Simulation summary

Compound & Method & Result & lab value \\
\hline
B2 AlIr & GGA-PBEsol & average volume per atom 13.4 Å³/atom & - \\
α-Li$_{2}$O & GGA-PBE & computed bandgap 5.04 eV & optical gap = 6.6 eV (optical absorption) \\